Q: What does SevenNet-l3i5 (machine-learned potential) give for tetragonal Sr2HfMnO6 in P4/mmm (+4.5% uniaxial strain along [100], other dimensions held) (remark: not the ground state)?
A: The energy relative to the unstrained cell is 21.09 meV/atom and the uniaxial stress, positive in tension is 10.78 GPa.

Task: estimate the PET-OMAD-S (machine-learned potential) result for monoclinic TiMoGe2Si2 in C2.
Answer: bulk modulus 153 GPa

Q: What does SevenNet-l3i5 (machine-learned potential) give for tetragonal GeZrO4 in P4/mmm?
A: The formation energy is -2.1 eV/atom.

Q: What does MACE-MPA-0+D3(BJ) (machine-learned potential) give for orthorhombic SnTeO4 in Cmmm?
A: The bulk modulus is 175 GPa.

Q: What does GGA-PBEsol give for Sc2GaAlO6 in R3 (+1.5% shear strain between [0001] and [1-100])?
A: The computed smallest direct gap is 4.505 eV.

Task: estimate the GW (G0W0 from PBE) result for ZnSe.
Answer: computed smallest direct gap 2.384 eV
Measurements on it find a band gap of 2.8 eV (0 K).

Task: estimate the r²SCAN result for orthorhombic W2MoN3 in Amm2 (+1% biaxial strain in the (001) plane).
Answer: longest distance from Mo to its first shell of neighbours 2.229 Å and strain normal to the (001) plane -0.672 %

Task: estimate the r²SCAN result for L10 PdZn.
Answer: density of states within about 0.2 eV of the Fermi level 0.205 states/eV per atom and mean Fermi velocity 11.85 10⁵ m/s

Q: What does GGA-PBEsol give for Ca2SbF in P4/mmm?
A: The density is 3.801 g/cm³, the mean distance to the nearest neighbour is 2.600 Å, the lattice constant a is 4.812 Å, the lattice constant c is 4.168 Å and the mean distance from the Ca site to its 2 nearest neighbours is 2.406 Å.

Q: What does MACE-MPA-0+D3(BJ) (machine-learned potential) give for monoclinic ordered Ga1.5Al0.5O3 in Cm (-0.5% biaxial strain in the (010) plane)?
A: The volume is 10 Å³/atom.

Q: What does GGA-PBE give for tetragonal CaMnFeP2 in I-4m2?
A: The density of states within about 0.2 eV of the Fermi level is 0.847 states/eV per atom.

Q: What does PBE+D3(BJ) give for InSn in P63/mmc (-0.5% biaxial strain in the (11-20) plane) (remark: without LO-TO splitting)?
A: The highest zone-center phonon frequency is 124 cm-1.

Q: What does GGA-PBEsol give for tetragonal WO3 in P4/nmm (-0.5% biaxial strain in the (100) plane)?
A: The volume is 14 Å³/atom.
In experiments on unstrained WO3 (P4/nmm), the volume is 13.83 Å³/atom (diffraction).

Task: estimate the LDA result for cubic RbCdF3.
Answer: static dielectric constant 19

Task: estimate the EAM (force field) result for rhombohedral Co2PtNi2 in R-3m (-0.8% biaxial strain in the (0001) plane).
Answer: energy relative to the unstrained cell 1.498 meV/atom and mean in-plane stress, positive in tension -2.635 GPa

Q: What does PET-MAD-S 1.6+D3(BJ) (machine-learned potential) give for monoclinic ordered Ge0.25Sn0.75O2 in C2/m?
A: The volume is 11 Å³/atom.